{"formula": "OsAu5", "sg": "Cmmm", "xc": "MACE-MPA-0 (machine-learned potential)", "average volume per atom [A^3/atom]": 17.4}
{"formula": "VW2MoSi8", "sg": "Cmmm", "xc": "PET-OMat-S (machine-learned potential)", "average volume per atom [A^3/atom]": 13.5}
{"formula": "Nb5Si", "sg": "Cmmm", "xc": "HSE", "average volume per atom [A^3/atom]": 17.0}
{"formula": "GeSi5", "sg": "I-4m2", "xc": "GFN1-xTB (tight binding)", "average volume per atom [A^3/atom]": 22.3}
{"formula": "zinc-blende AlP", "sg": "F-43m", "xc": "r²SCAN", "average volume per atom [A^3/atom]": 20.6}
{"formula": "Ge3Si2", "sg": "R-3m", "case": "+1.5% biaxial strain in the (0001) plane", "xc": "r²SCAN", "average volume per atom [A^3/atom]": 22.2}
{"formula": "ordered Ba0.5Sr1.5MgSb2", "sg": "Cm", "xc": "GGA-PBEsol", "average volume per atom [A^3/atom]": 34.3}
{"formula": "MgV2O6 (magnesium metavanadate)", "sg": "C2/m", "case": "biaxial ε∥ = -1.6%, (010) plane", "xc": "r²SCAN", "average volume per atom [A^3/atom]": 12.7, "measured": "unstrained MgV2O6 (C2/m): volume = 11.28 Å³/atom (diffraction)"}
{"formula": "AgTi4", "sg": "I4/mmm", "xc": "LDA", "average volume per atom [A^3/atom]": 15.9}
{"formula": "ordered GeS0.2Se0.6Te0.2", "sg": "R3m", "xc": "r²SCAN", "average volume per atom [A^3/atom]": 24.0}
{"formula": "AgAlS2", "sg": "P3m1", "case": "+0.5% biaxial strain in the (10-10) plane", "xc": "r²SCAN+D3(BJ)", "average volume per atom [A^3/atom]": 18.1, "measured": "unstrained AgAlS2 (P3m1): volume = 18.14 Å³/atom (diffraction)"}
{"formula": "InAsO4 (indium arsenate)", "sg": "C222_1", "xc": "GGA-PBEsol", "remark": "doubtful: it relaxed to a cell whose proportions differ from the given one's by over 8%", "average volume per atom [A^3/atom]": 15.1}
{"formula": "ZnSnSb2 (zinc tin antimonide)", "sg": "I-42d", "case": "biaxial ε∥ = +3.6%, (001) plane", "xc": "PET-OMAD-S (machine-learned potential)", "average volume per atom [A^3/atom]": 31.8}
{"formula": "ScCdPd4", "sg": "F-43m", "xc": "HSE", "average volume per atom [A^3/atom]": 17.1}
{"formula": "GaAlAs2", "sg": "P3m1", "case": "+1% biaxial strain in the (0001) plane", "xc": "r²SCAN", "average volume per atom [A^3/atom]": 23.2}
{"formula": "Cd4Hg2S3TeSe2", "sg": "Cm", "case": "biaxial ε∥ = -2.4%, (001) plane", "xc": "r²SCAN", "average volume per atom [A^3/atom]": 27.5}
{"formula": "Lu2CuAl3", "sg": "Cm", "xc": "r²SCAN", "average volume per atom [A^3/atom]": 19.0}
{"formula": "hexagonal GeSb4Te7", "sg": "P-3m1", "case": "+2.4% uniaxial strain along [1-100]", "xc": "r²SCAN+rVV10", "average volume per atom [A^3/atom]": 31.9}
{"formula": "Na3AgO2", "sg": "Ibam", "xc": "r²SCAN", "average volume per atom [A^3/atom]": 14.4, "measured": "volume = 14.74 Å³/atom (diffraction)"}
{"formula": "ordered ZnS0.25Se0.75", "sg": "P3m1", "case": "under an applied pressure of 1.5 GPa", "xc": "r²SCAN", "average volume per atom [A^3/atom]": 21.5}
{"formula": "Cs2LiYBr6", "sg": "Fm-3m", "xc": "HSE", "average volume per atom [A^3/atom]": 34.5}
{"formula": "W3Ir", "sg": "Pm-3n", "xc": "HSE", "average volume per atom [A^3/atom]": 15.4}
{"formula": "Ta10ZrV", "sg": "C2/m", "xc": "HSE", "average volume per atom [A^3/atom]": 18.1}
{"formula": "AuCu", "sg": "Pmmn", "xc": "vdW-DF3-opt2", "average volume per atom [A^3/atom]": 14.6, "measured": "AuCu (P4/mmm): volume = 14.39 Å³/atom (diffraction)"}
{"formula": "ZnGeO3", "sg": "Amm2", "xc": "r²SCAN+D3(BJ)-ATM", "average volume per atom [A^3/atom]": 14.1}
{"formula": "AuSnSb", "sg": "Pmn2_1", "xc": "r²SCAN", "average volume per atom [A^3/atom]": 25.8}
{"formula": "LaGa3Al", "sg": "I4mm", "xc": "MACE-MPA-0 (machine-learned potential)", "average volume per atom [A^3/atom]": 20.7}
{"formula": "Na2Mg2PSb", "sg": "P4mm", "xc": "BLYP", "average volume per atom [A^3/atom]": 25.6}
{"formula": "Mg4IrCuIn2", "sg": "P-6m2", "xc": "r²SCAN", "average volume per atom [A^3/atom]": 19.3}
{"formula": "Cu3AsS4", "sg": "I-42m", "case": "+2% [100] uniaxial strain", "xc": "MACE-MPA-0 (machine-learned potential)", "average volume per atom [A^3/atom]": 18.6, "measured": "unstrained Cu3AsS4 (Pmn21): volume = 18.37 Å³/atom (diffraction)"}
{"formula": "Ti3Te", "sg": "Pm-3m", "xc": "r²SCAN+SOC", "average volume per atom [A^3/atom]": 17.6}
{"formula": "Sr2MgAg", "sg": "P4mm", "xc": "HSE", "average volume per atom [A^3/atom]": 34.3}